DFT results

At the optB88-vdW level, Co3Pt2PdNi2 (space group Pmmm) shows a density of states within about 0.2 eV of the Fermi energy of 1.225 states/eV per atom, a spin polarization around the Fermi energy of -66.45 % and a largest single-site spin moment (m_max) of 1.775 Bohr magnetons.
According to GGA-PBEsol, tetragonal NiPt6In (space group #123) (+1% biaxial strain in the (100) plane) has a density of states within about 0.2 eV of the Fermi energy of 1.259 states/eV per atom, a strain energy of 2.200 meV atom⁻¹ and a mean in-plane stress σ_∥ (positive = tensile) of 2.223 GPa.
At the r2SCAN+D3(BJ) level, monoclinic Te3Se4 (space group #12) (at 6 GPa) shows a density of states within about 0.2 eV of the Fermi energy of 0.349 states/eV per atom.
According to GGA-PBEsol, rhombohedral VZrCN (space group #160) (+1% uniaxial strain along [0001], other dimensions held) has a density of states within about 0.2 eV of the Fermi energy of 0.435 states/eV per atom, an average band velocity magnitude at E_F of 4.083 10⁵ m/s, a strain energy of 1.607 meV atom⁻¹ and a uniaxial stress σ (positive in tension) of 4.904 GPa.
According to r²SCAN, monoclinic Ni4Sn3Bi (space group #8) has a density of states within about 0.2 eV of the Fermi energy of 0.475 states/eV per atom.
According to AM05, orthorhombic Ba3Pb2Ge2 (space group #71) has a density of states within about 0.2 eV of the Fermi energy of 0.630 states/eV per atom.
At the SOGGA level, hexagonal BaRuO3 (space group #186) (+3% biaxial strain in the (10-10) plane) shows a density of states within about 0.2 eV of the Fermi energy of 0.655 states/eV per atom.
According to r²SCAN, Sr2PdLiAs2 (space group P-6m2) (-0.5% uniaxial strain along [010]) has a density of states within about 0.2 eV of the Fermi energy of 0.451 states/eV per atom, a strain energy of 0.223 meV atom⁻¹ and a uniaxial stress σ (positive in tension) of -0.541 GPa.
According to GGA-PBEsol, ScRuIn5 (space group P4/mmm) has a density of states within about 0.2 eV of the Fermi energy of 0.430 states/eV per atom, a G_H of 37.10 GPa, a Young's modulus E in the Hill approximation of 97.11 GPa, a c11 of 143.1 GPa, a c12 of 42.28 GPa and a c13 of 67.43 GPa.
At the GGA-PBEsol level, trigonal Eu2O2Se (space group #164) (+3% uniaxial strain along [11-20]) shows a density of states within about 0.2 eV of the Fermi energy of 1.932 states/eV per atom, a spin polarization around the Fermi energy of 98.62 %, a largest single-site spin moment (m_max) of 6.115 Bohr magnetons, a strain energy of 4.906 meV atom⁻¹ and a uniaxial stress σ (positive in tension) of 2.961 GPa.
At the DFT-LDA level, tetragonal UIrGa5 (space group #123) (+1.5% uniaxial strain along [100]) shows a density of states within about 0.2 eV of the Fermi energy of 0.631 states/eV per atom.
According to HLE17, MoSi2-type Cr2Al (at 2 GPa) has a density of states within about 0.2 eV of the Fermi energy of 0.792 states/eV per atom and an average band velocity magnitude at E_F of 2.928 10⁵ m/s.
According to mBEEF, monoclinic ordered In0.5Al1.5NAs (space group #8) (at 6 GPa) (remark: doubtful: the average over energy may be far from the value at the Fermi level itself, and can even change the other way) has a density of states within about 0.2 eV of the Fermi energy of 0.039 states/eV per atom.
At the TASK level, A15 Ta3Au (space group #223) (-2.4% uniaxial strain along [110]) shows a density of states within about 0.2 eV of the Fermi energy of 1.190 states/eV per atom.
At the r²SCAN level, AlB2-type TaB2 (space group P6/mmm) (+3.6% uniaxial strain along [11-20], other dimensions held) shows a density of states within about 0.2 eV of the Fermi energy of 0.332 states/eV per atom, an average band velocity magnitude at E_F of 8.724 10⁵ m/s, a strain energy of 20.72 meV atom⁻¹ and a uniaxial stress σ (positive in tension) of 19.06 GPa.
At the DFT-LDA level, monoclinic NbSnS3Se (space group #6) shows a density of states within about 0.2 eV of the Fermi energy of 0.420 states/eV per atom.
According to HSE, W2Ru3Ni (space group Cm) has a density of states within about 0.2 eV of the Fermi energy of 0.725 states/eV per atom.
According to HSE, hexagonal K2Cu (space group #191) has a density of states within about 0.2 eV of the Fermi energy of 0.350 states/eV per atom, an average band velocity magnitude at E_F of 7.714 10⁵ m/s, a c11 of 7.86 GPa, a c12 of 14.25 GPa, a c13 of 0.36 GPa and a c33 of 19.76 GPa.
At the HSE level, LaLuCu2Ni2 (space group P-3m1) (on the lattice of LaScCu2Ni2) shows a density of states within about 0.2 eV of the Fermi energy of 0.366 states/eV per atom.
At the PBEsol+SOC level, rock-salt NpS shows a density of states within about 0.2 eV of the Fermi energy of 2.650 states/eV per atom, a largest single-site spin moment (m_max) of 2.877 Bohr magnetons and a maximum absolute m_orb over all atomic sites of 2.792 Bohr magnetons. In the lab, NpS (Fm-3m) shows an ordered moment of 0.9 μB (for Np).
According to r2SCAN-L, B11 TiAu (+1.6% uniaxial strain along [001], other dimensions held) has a density of states within about 0.2 eV of the Fermi energy of 0.527 states/eV per atom, an average band velocity magnitude at E_F of 3.986 10⁵ m/s, a strain energy of 2.009 meV atom⁻¹ and a uniaxial stress σ (positive in tension) of 2.712 GPa.
According to TPSS, tetragonal Ge2Si (space group #139) has a density of states within about 0.2 eV of the Fermi energy of 0.428 states/eV per atom and an average band velocity magnitude at E_F of 11.78 10⁵ m/s.
At the AM05 level, tetragonal Tl2MoBr5I (space group #107) shows a density of states within about 0.2 eV of the Fermi energy of 0.597 states/eV per atom, a spin polarization around the Fermi energy of 100 % and a largest single-site spin moment (m_max) of 1.700 Bohr magnetons.
According to HSE, 1T-SiTe2 has a density of states within about 0.2 eV of the Fermi energy of 0.328 states/eV per atom and an average band velocity magnitude at E_F of 5.443 10⁵ m/s.
According to r²SCAN, NiB4 (space group R-3m) (-0.8% biaxial strain in the (0001) plane) has a density of states within about 0.2 eV of the Fermi energy of 0.155 states/eV per atom, a strain energy of 1.201 meV atom⁻¹ and a mean in-plane stress σ_∥ (positive = tensile) of -3.470 GPa.
According to GW (G0W0@PBEsol), CuAu-type NbIr (-1% uniaxial strain along [001]) has a density of states within about 0.2 eV of the Fermi energy of 0.777 states/eV per atom and an average band velocity magnitude at E_F of 6.357 10⁵ m/s.
At the vdW-DF-cx level, trigonal BaWPO6 (space group #149) shows a density of states within about 0.2 eV of the Fermi energy of 0.300 states/eV per atom.
At the HSE level, orthorhombic CdZr3O (space group #63) (on the lattice of MgZr3O) shows a density of states within about 0.2 eV of the Fermi energy of 0.444 states/eV per atom.
According to LAK, Nb3Si2 (space group P4/mbm) has a density of states within about 0.2 eV of the Fermi energy of 0.612 states/eV per atom.
According to GGA-PBEsol, ScPt2Sn (space group Cmcm) (on the lattice of ScPt2Ge) has a density of states within about 0.2 eV of the Fermi energy of 0.259 states/eV per atom.
According to HSEsol, monoclinic MoCuCo (space group #11) (on the lattice of MoIrCo) has a density of states within about 0.2 eV of the Fermi energy of 0.338 states/eV per atom.
According to r2SCAN+rVV10, hexagonal Ti4C2AsSe (space group #187) has a density of states within about 0.2 eV of the Fermi energy of 0.406 states/eV per atom.